Within PET-OMat-S (machine-learned potential), tetragonal Ni9InSn2 [P4/mmm] is found to have an E_f of -0.14 eV per atom. tetragonal LiAgB2S4 [I-4] was studied in DFT (PBEsol), where its conduction-band effective mass equals 0.46 m0. Within DFT (r2SCAN), hexagonal ordered Cu5Al0.5In0.5 [P-62m] is found to have a computed band gap of 0.00 eV. Sr3ZrFeRuO9 [P3m1] was studied in MACE-MPA-0 (machine-learned potential), where its volume per atom equals 13.3 Å³ per atom. In experiments on C6F15P (R-3), the volume is 12.85 Å³/atom (100 K, diffraction). Within HSE06+D3, rhombohedral C6F15P [R-3] is found to have a volume per atom of 12.8 Å³ per atom. Within DFT-LDA, cubic V3Cu [Pm-3m] is found to have a DOS near EF (about ±0.2 eV) of 1.617 states/eV per atom and a ⟨vF⟩ of 2.403 10⁵ m/s. Experimentally, FeB (beta-FeB type, Pnma) has a saturation moment per atom of 0.55 μB (4 K, magnetometry). Within DFT-LDA, orthorhombic iron monoboride [Cmcm] (parallel spins) is found to have a net magnetization of 0.52 μB/atom. Within DFT (PBEsol), O3-sodium cobalt oxide (uniaxial [1-100] strain of -1%) (remark: doubtful) is found to have a hole conductivity effective mass (directional harmonic mean) of 4.125 m0.